B2 NiSi in Pm-3m by PW91 => electronic density of states near the Fermi level (within about 0.2 eV) 0.328 states/eV per atom, average v_F 6.962 10⁵ m/s
ordered Hf0.4Zr0.6N in C2/m, No. 12, under +1.5% shear between [001] and [010] by PBEsol => electronic density of states near the Fermi level (within about 0.2 eV) 0.320 states/eV per atom, strain energy E_s 1.675 meV atom⁻¹, shear stress component 3.075 GPa
C15 CaPd2 in Fd-3m, on the lattice of EuPd2 by r2SCAN+rVV10 => electronic density of states near the Fermi level (within about 0.2 eV) 0.509 states/eV per atom
MnFeNi6 in P4/mmm, No. 123 by WC => electronic density of states near the Fermi level (within about 0.2 eV) 0.761 states/eV per atom, spin polarization P close to the Fermi level -29.81 %, largest local spin magnetic moment μ_spin 3.120 μ_B
hcp copper by revPBE => electronic density of states near the Fermi level (within about 0.2 eV) 0.337 states/eV per atom, average v_F 9.892 10⁵ m/s
RuCoNiSi6 in P3m1 by PBE => electronic density of states near the Fermi level (within about 0.2 eV) 0.371 states/eV per atom
Ru3SiGe4 in P3m1, No. 156, -0.75% (0001) biaxial strain by r2SCAN => electronic density of states near the Fermi level (within about 0.2 eV) 0.697 states/eV per atom, strain energy E_s 1.187 meV atom⁻¹, direction-averaged in-plane stress σ_ip (positive for tension) -1.275 GPa
CGeSi4 in Imm2, No. 44 by GFN1-xTB (tight binding) => electronic density of states near the Fermi level (within about 0.2 eV) 0.040 states/eV per atom
CrMnB8 in P2/m, No. 10 by LDA => electronic density of states near the Fermi level (within about 0.2 eV) 0.276 states/eV per atom, spin polarization P close to the Fermi level 26.02 %, largest local spin magnetic moment μ_spin 0.355 μ_B
MoSiC2 in P-4m2 by AM05 => electronic density of states near the Fermi level (within about 0.2 eV) 0.668 states/eV per atom, average v_F 3.940 10⁵ m/s
InMnO3 in P6_3/mmc, No. 194 by PBEsol (remark: not the ground state) => electronic density of states near the Fermi level (within about 0.2 eV) 0.162 states/eV per atom, spin polarization P close to the Fermi level -17.40 %, largest local spin magnetic moment μ_spin 3.336 μ_B [experimental value: InMnO3 (P63cm): ordered moment 3.25 μB (for Mn, at 1.5 K, by neutron diffraction, on a powder)]
BaCo2As2 in I4/mmm, +3% biaxial strain in the (001) plane by PBEsol => electronic density of states near the Fermi level (within about 0.2 eV) 0.759 states/eV per atom, spin polarization P close to the Fermi level 26.71 %, largest local spin magnetic moment μ_spin 0.446 μ_B, strain energy E_s 3.296 meV atom⁻¹, direction-averaged in-plane stress σ_ip (positive for tension) 1.401 GPa